Simulation summary

Crystal; Space group; System; experiment; Functional; Result
ZrVS₂Se₂; Pm; -1% uniaxial deformation along [001]; -; PBE+D3(BJ); "lattice constant a 5.776 Å; cell length b 3.482 Å; unit-cell parameter c 5.970 Å; crystallographic density Dx 5.036 g/cm³; average nearest-neighbour interatomic distance 2.457 Å; d_min(Se–first shell) 2.528 Å"
TaNO; C2/m; -1.5% uniaxial deformation along [010]; TaNO (C2/m): a = 12.931, b = 3.874, c = 6.698 Å (powder X-ray diffraction, on the paper's own axes); DFT (PBEsol); "lattice constant a 13.15 Å; cell length b 3.808 Å; unit-cell parameter c 6.717 Å; crystallographic density Dx 8.749 g/cm³; average nearest-neighbour interatomic distance 1.942 Å; d_min(Ta–first shell) 1.910 Å"
ThAu2Al2; P4/nmm; -1.5% biaxial strain in the (110) plane; -; r2SCAN meta-GGA; "lattice constant a 4.399 Å; unit-cell parameter c 10.26 Å; crystallographic density Dx 11.38 g/cm³; average nearest-neighbour interatomic distance 2.676 Å; d_min(Th–first shell) 3.291 Å; maximum distance from Th to its first-shell neighbors 3.406 Å"
CdSn₅O₆; Cmm2; -; -; rev-vdW-DF2; "lattice constant a 5.434 Å; cell length b 16.15 Å; unit-cell parameter c 4.744 Å; crystallographic density Dx 6.396 g/cm³; average nearest-neighbour interatomic distance 2.206 Å"
In₃GaSb₂P₂; Cmm2; -; -; DFT (PBEsol); "lattice constant a 8.558 Å; cell length b 8.643 Å; unit-cell parameter c 6.113 Å; crystallographic density Dx 5.286 g/cm³; average nearest-neighbour interatomic distance 2.543 Å; d_min(Ga–first shell) 2.433 Å"
ErFe₄Sb₁₂; Im-3; -; -; DFT (PBE); lattice constant a 9.164 Å
GeSi11; P-4m2; -; -; DFT (PBE); "lattice constant a 3.883 Å; unit-cell parameter c 16.45 Å; crystallographic density Dx 2.554 g/cm³; average nearest-neighbour interatomic distance 2.373 Å; d_min(Si–first shell) 2.368 Å; maximum distance from Si to its first-shell neighbors 2.406 Å"
BaSrTiSnO₆; Pmmm; -1.2% isotropic strain within the (100) plane; -; DFT-LDA; "lattice constant a 4.025 Å; cell length b 5.553 Å; unit-cell parameter c 5.576 Å; crystallographic density Dx 6.495 g/cm³; average nearest-neighbour interatomic distance 2.117 Å; d_min(Sr–first shell) 2.776 Å"
InGa₂As₂Sb; P3m1; -1.2% uniaxial deformation along [1-100]; -; DFT (PBEsol); "lattice constant a 4.168 Å; unit-cell parameter c 10.43 Å; crystallographic density Dx 5.522 g/cm³; average nearest-neighbour interatomic distance 2.537 Å; d_min(Ga–first shell) 2.467 Å; maximum distance from Ga to its first-shell neighbors 2.644 Å"
Nb₂Mo₃; C2/m; -1% uniaxial deformation along [100]; -; r2SCAN meta-GGA; "lattice constant a 13.06 Å; cell length b 4.530 Å; unit-cell parameter c 2.799 Å; crystallographic density Dx 9.590 g/cm³; average nearest-neighbour interatomic distance 2.726 Å; d_min(Mo–first shell) 2.720 Å"
gray antimony (Sb); -; -; a = 4.307, c = 11.273 Å (trigonal), density 6.62 g/cm³ (A7); DFT (PBE); "lattice constant a 4.379 Å; unit-cell parameter c 11.47 Å; crystallographic density Dx 6.365 g/cm³; average nearest-neighbour interatomic distance 2.954 Å; shortest interatomic distance involving Sb 2.954 Å"
SrCaTa₂O₆; Imm2; -; -; r2SCAN meta-GGA; "lattice constant a 5.655 Å; cell length b 7.949 Å; unit-cell parameter c 5.682 Å; crystallographic density Dx 7.614 g/cm³; average nearest-neighbour interatomic distance 2.120 Å; d_min(Sr–first shell) 2.525 Å"
La₂PdCuSb₄; P-4m2; -; -; DFT (PBEsol); "lattice constant a 4.416 Å; unit-cell parameter c 10.01 Å; crystallographic density Dx 7.952 g/cm³; average nearest-neighbour interatomic distance 2.930 Å; d_min(Pd–first shell) 2.664 Å; maximum distance from Pd to its first-shell neighbors 2.664 Å"
Ca₂MgPbGe₂; P-4m2; -1.2% isotropic strain within the (110) plane; -; DFT (PBE); "lattice constant a 5.034 Å; unit-cell parameter c 6.734 Å; crystallographic density Dx 4.448 g/cm³; average nearest-neighbour interatomic distance 3.018 Å; d_min(Ca–first shell) 3.060 Å; maximum distance from Ca to its first-shell neighbors 3.592 Å"
Mn2SeSO8; Amm2; +2% biaxial strain in the (001) plane; -; r2SCAN meta-GGA; "lattice constant a 6.919 Å; cell length b 5.552 Å; unit-cell parameter c 8.027 Å; crystallographic density Dx 3.757 g/cm³; average nearest-neighbour interatomic distance 1.649 Å; d_min(Se–first shell) 1.640 Å"
ordered Mg₀.₂Zn₀.₈S; R3m; -3% isotropic strain within the (0001) plane; -; DFT (PBEsol); "lattice constant a 3.708 Å; unit-cell parameter c 48.04 Å; crystallographic density Dx 3.885 g/cm³; average nearest-neighbour interatomic distance 2.305 Å; d_min(S–first shell) 2.296 Å; maximum distance from S to its first-shell neighbors 2.444 Å"
GeSe2; -; sheet; -; r2SCAN meta-GGA; "lattice constant a 3.605 Å; average nearest-neighbour interatomic distance 2.559 Å; thickness d from the bottommost to the topmost atom 2.977 Å; d_min(Se–first shell) 2.559 Å; maximum distance from Se to its first-shell neighbors 2.559 Å"
W₃MoS₂Se₆; P3m1; -0.8% isotropic strain within the (0001) plane; -; PBE+D3(BJ); "lattice constant a 3.221 Å; unit-cell parameter c 25.29 Å; crystallographic density Dx 8.661 g/cm³; average nearest-neighbour interatomic distance 2.488 Å; d_min(Mo–first shell) 2.407 Å; maximum distance from Mo to its first-shell neighbors 2.524 Å"
InGaAl₂O₆; R3; +1.5% uniaxial deformation along [11-20]; -; DFT (PBE); "lattice constant a 5.068 Å; unit-cell parameter c 13.45 Å; crystallographic density Dx 5.512 g/cm³; average nearest-neighbour interatomic distance 1.928 Å; d_min(Ga–first shell) 1.974 Å; maximum distance from Ga to its first-shell neighbors 2.114 Å"
ZnNSe₃; C2/m; -; -; PBE+D3(BJ); "lattice constant a 5.914 Å; cell length b 10.21 Å; unit-cell parameter c 6.812 Å; crystallographic density Dx 5.393 g/cm³; average nearest-neighbour interatomic distance 2.027 Å; conventional-cell β 108.7 degrees"
NaCl-type CaTe; -; pressure: 0.5 GPa; "CaTe (B1, Fm-3m) at ambient pressure: density 4.33 g/cm³; CaTe (rock-salt, Fm-3m) at ambient pressure: a = 6.34 Å (298 K)"; DFT (PBE); "lattice constant a 6.365 Å; crystallographic density Dx 4.318 g/cm³; average nearest-neighbour interatomic distance 3.183 Å; avg. NN distance at the Te site (6 neighbors) 3.183 Å"
CsCl-type MgAu; -; -3% isotropic strain within the (111) plane; unstrained MgAu (CsCl type, Pm-3m): a = 3.259 Å; DFT (PBE); "lattice constant a 3.264 Å; crystallographic density Dx 10.59 g/cm³; average nearest-neighbour interatomic distance 2.792 Å; d_min(Au–first shell) 2.792 Å; maximum distance from Au to its first-shell neighbors 2.927 Å; εzz (z normal to the (111) plane) 2.323 %"
Tl₄AsF; R-3m; -; -; DFT (PBEsol); "lattice constant a 5.359 Å; unit-cell parameter c 18.47 Å; crystallographic density Dx 9.885 g/cm³; average nearest-neighbour interatomic distance 2.690 Å; d_min(Tl–first shell) 2.467 Å; maximum distance from Tl to its first-shell neighbors 3.112 Å"
SnWTe₄; P-6m2; -3% isotropic strain within the (0001) plane; -; rev-vdW-DF2; "lattice constant a 3.515 Å; unit-cell parameter c 15.24 Å; crystallographic density Dx 8.280 g/cm³; average nearest-neighbour interatomic distance 2.950 Å; d_min(W–first shell) 2.738 Å; maximum distance from W to its first-shell neighbors 2.738 Å"